- Al1 As6 Ga5 (Cm), under biaxial strain of +1% in the (001) plane, other dimensions fixed: r2SCAN average nearest-neighbour interatomic distance 2.464 Å, minimum distance from Ga to its nearest neighbors 2.458 Å, d_max from Ga to its first coordination shell 2.484 Å
- manganese silicon nitride (MnSiN2) (Pna2_1), under +4.5% shear between [100] and [001]: PBE+U net magnetic moment μ 0.00 Bohr magnetons per atom
- As1 Ga1 In1 P1 (P3m1), (11-20) in-plane biaxial strain of +1%: PBEsol (11-20) out-of-plane strain -0.636 %
- Cr2 Pd9 Zr1 (I4/mmm): PBE V/N 15.5 Å³/atom
- Se3 Sn1 Te1 Zn3 (Pm): rVV10 mass per unit volume 5.107 g/cm3, average nearest-neighbour interatomic distance 2.556 Å, a-axis lattice constant 6.256 Å, cell parameter along the b axis 4.228 Å, lattice parameter c 8.429 Å, β (conventional cell) 97.81 °
- O6 Si2 Sn1 (C2): PBEsol calculated energy band gap 3.18 eV
- CrAu7 (Fm-3m): PET-OMat-S (machine-learned potential) enthalpy of formation 0.02 eV/atom
- Ge3 Hf1 O8 (Cmmm): PBEsol (remark: doubtful: it includes the strain energy of another functional's geometry) enthalpy of formation -2.09 eV/atom
- Al4 Ga2 N3 Sb3 (P3m1): rVV10 V/N 18.5 Å³/atom
- Bi2 O10 Sb1 Ta1 (P4mm), P = 4.5 GPa: PBEsol relative volume change -6.693 %
- Cd5 S2 Se1 Te2 (R3m), under uniaxial strain of -1.5% in the [0001] direction: r2SCAN mean transverse strain ε_trans 0.462 %
- Ni1 Ta2 (Fm-3m), +1.6% strain along the [001] axis, no transverse cell relaxation: PBEsol N(E) within ~0.2 eV of EF 1.244 states/eV per atom, E(ε) − E(0) 3.329 meV per atom, longitudinal stress in uniaxial tension (+) or compression (−) 4.096 GPa
- Pb1 Sc4 Te7 (P-3m1): r2SCAN directional harmonic mean hole mass ⟨1/mh*⟩⁻¹ 0.443 m_0
- LiCuO (I4/mmm), +1.12% shear strain between [110] and [001]: PBEsol+D3(BJ) electron effective mass m* 0.57 m_0
- Cr2 In1 (I4/mmm), under +1.8% shear between [100] and [001]: r2SCAN average nearest-neighbour interatomic distance 2.504 Å, minimum distance from Cr to its nearest neighbors 2.355 Å, d_max from Cr to its first coordination shell 2.400 Å
- cubic YSn3: PBEsol enthalpy of formation -0.52 eV/atom; vs expt.: formation enthalpy = -209.2 kJ/mol, or -0.5421 eV/atom (calorimetry)
- BaSrHf2O6 (P4/mmm), +4.5% shear strain between [110] and [001]: SevenNet-l3i5 (machine-learned potential) E(ε) − E(0) 7.565 meV per atom, stress in shear 3.719 GPa
- Cs2 Ge1 I6 (Fm-3m): PBEsol mass per unit volume 5.017 g/cm3, average nearest-neighbour interatomic distance 3.039 Å, a-axis lattice constant 11.33 Å, ⟨d⟩ from the Ge site to its 6 NNs 2.762 Å
- cesium niobate (CsNbO3) (Amm2): PBE (remark: doubtful) directional harmonic mean hole mass ⟨1/mh*⟩⁻¹ 3.777 m_0
- MnRh (Pm-3m), -1% biaxial strain in the (001) plane: PBEsol net magnetic moment μ 2.01 Bohr magnetons per atom
- Mo1 N2 Zr1 (P-3m1), (11-20) in-plane biaxial strain of +2%: LDA calculated energy band gap 0.00 eV
- Ba2 Nb1 O6 Ti1 (P4/mmm): PET-OMat-S (machine-learned potential) Voigt–Reuss–Hill shear modulus 95.41 GPa, polycrystalline Young's modulus (Hill) 239.1 GPa, c11 292.9 GPa, c12 96.66 GPa, c13 96.81 GPa, c33 287.4 GPa
- Ge1 Se4 Sn3 (Imma): r2SCAN directional harmonic mean hole mass ⟨1/mh*⟩⁻¹ 0.136 m_0
- Al1 As2 Ga2 Sb1 (P3m1): SevenNet-0 (machine-learned potential) (remark: without LO-TO splitting) highest-frequency Γ mode without LO–TO splitting 281 cm^-1
- Au1 In2 Sn2 (C2/c): PBE a-axis lattice constant 6.713 Å, cell parameter along the b axis 11.88 Å, lattice parameter c 6.534 Å, mass per unit volume 8.474 g/cm3, average nearest-neighbour interatomic distance 2.886 Å, β (conventional cell) 92.22 °
- Hf1 O8 Ti3 (R-3m): PBEsol electron effective mass m* 0.91 m_0
- 4H diamond (C) (P63/mmc): GW (G₀W₀@PBE) calculated energy band gap 5.83 eV; vs expt.: C (phase not stated): band gap = 5.47 eV (indirect)
- Al1 Ca2 Nb1 S6 (R3): PBE calculated Eg^dir 1.357 eV
- Ca1 O2 Sr1 (R-3m), under uniaxial strain of -1.2% in the [0001] direction: HSE06+D4 calculated energy band gap 4.92 eV
- Bi1 Cs2 F6 In1 (Fm-3m): SCAN directional harmonic mean hole mass ⟨1/mh*⟩⁻¹ 0.278 m_0
- L10 NiCu (P4/mmm): PBEsol enthalpy of formation 0.05 eV/atom
- Nd2 Ni1 O4 (I4/mmm), under biaxial strain of +2% in the (110) plane, other dimensions fixed: PBEsol average nearest-neighbour interatomic distance 2.145 Å, minimum distance from Ni to its nearest neighbors 1.933 Å, d_max from Ni to its first coordination shell 1.933 Å